| formula | space group | system | theory | remark | result | experimental value |
|---|---|---|---|---|---|---|
| SnZrO3 | R3m | +1% biaxial strain in the (0001) plane | PBE+D3(BJ)-ATM | without LO-TO splitting | highest optical phonon frequency at Γ 552 cm^-1 | - |
| Ba2FeTaO6 | P4/mmm | at 6 GPa | MACE-MPA-0 (machine-learned potential) | - | atomic volume 13.4 Å^3/atom | - |
| InGaAlN3 | Cc | +1.2% biaxial strain in the (100) plane | DFT-PBEsol | - | ΔE vs. the undeformed cell 3.252 meV per atom; mean in-plane normal stress in the tension-positive convention 3.882 GPa | - |
| TiMoTe4 | - | ultrathin sheet | hybrid DFT (HSE06) | - | calculated electronic band gap 0.00 eV | - |
| Cd4SSeTe2 | P3m1, #156 | -2% uniaxial deformation along [0001] | optB88-vdW | - | ΔE vs. the undeformed cell 1.825 meV per atom; tension-positive uniaxial stress -0.908 GPa | - |
| TiSiC2 | P3m1 | -1% biaxial strain in the (0001) plane | DFT (r2SCAN) | - | atomic volume 11.6 Å^3/atom | - |
| ScHfFe4 | F-43m | - | PET-OMat-S (machine-learned potential) | - | E_f -0.30 eV atom⁻¹ | - |
| CuBiH4 | Cmmm | at 4 GPa | r2SCAN+D3(BJ)-ATM | doubtful: it relaxed to a cell whose proportions differ from the given one's by over 8% | atomic volume 10.5 Å^3/atom | - |
| Tl3AsS3 | R3m, #160 | +2.25% [0001]/[11-20] shear strain | GLLB-SC | - | hole effective mass (harmonic mean over directions) 0.474 m_0 | - |
| CoNiCu | I4mm, #107 | -1% equibiaxial strain in (100) | DFT-PBEsol | - | net spin moment 0.72 μ_B/atom | - |
| Na2TaNbO6 | R3 | - | PBE0@PBE | - | calculated direct band gap 6.964 eV | - |
| Ba5Mn2BiO10 | I4/mmm, #139 | - | PBE+U | - | atomic volume 16.4 Å^3/atom | - |
| SnGeSi2O8 | Imm2, #44 | external pressure of 10 GPa | DFT-PBEsol | - | conduction-band effective mass 0.33 m_0 | - |
| Li3TaO4 (trilithium tantalate) | Pmn21, #31 | -0.5% uniaxial deformation along [001] | hybrid DFT (HSE06) | - | calculated electronic band gap 7.02 eV | unstrained Li3TaO4 (alloy, Fm-3m): band gap = 4.65 eV |
| In5Ga3Se6S2 | P3m1, #156 | - | HSE06@PBE | - | calculated electronic band gap 1.16 eV | - |
| LaLuTa2O8 | P2 | - | DFT-PBE | - | hole effective mass (harmonic mean over directions) 4.243 m_0 | - |
| ordered W0.5Mo0.5O3 | P21/m, #11 | P21/m ordered phase, 33% dissimilar pairs | DFT (LDA) | doubtful: it includes the strain energy of another functional's geometry | total energy minus that of the P21/m configuration in which 0% of pairs are unlike -0.241 meV per atom | - |
| V4Zn5 | I4/mmm, #139 | +1.6% equibiaxial strain in (001) | DFT (LDA) | - | atomic volume 12.9 Å^3/atom | unstrained V4Zn5 (I4/mmm): volume = 14.22 Å³/atom (diffraction) |
| MgZnO2 | R-3m | - | DFT-PBE | - | atomic volume 9.9 Å^3/atom | - |
| SrMnCoAs2 | I-4m2, #119 | - | DFT-PBEsol | - | E_f -0.61 eV atom⁻¹ | - |
| Ta2O5 (tantalum(V) oxide) | Pmm2, #25 | - | DFT-PBE | - | E_f -2.81 eV atom⁻¹ | Ta2O5 (phase not stated): formation enthalpy = -486 kcal/mol (298 K) |
| ordered SnS1.25Se0.75 | Cm, #8 | -0.5% equibiaxial strain in (001) | DFT-PBEsol | - | atomic volume 24.2 Å^3/atom | - |
| LiTaO3 (lithium metatantalate) | R-3c, #167 | - | DFT (r2SCAN) | - | unit-cell parameter a 5.187 angstrom; lattice parameter c 13.70 angstrom; crystallographic density D_x 7.363 g/cm^3; mean nearest-neighbor separation 1.968 angstrom; shortest Ta–neighbor distance in the first coordination shell 1.986 angstrom; distance from Ta to its farthest first-shell neighbor 1.986 angstrom | a = 5.22, c = 13.763 Å (trigonal); LiTaO3 (trigonal (3m), R3c): density = 7.46 g/cm³ (single crystal) |
| WNiSi | Amm2, #38 | +1.5% [010]/[100] shear strain | DFT-PBEsol | - | average DOS within approximately ±0.4 eV of the Fermi level 0.612 states/eV per atom | - |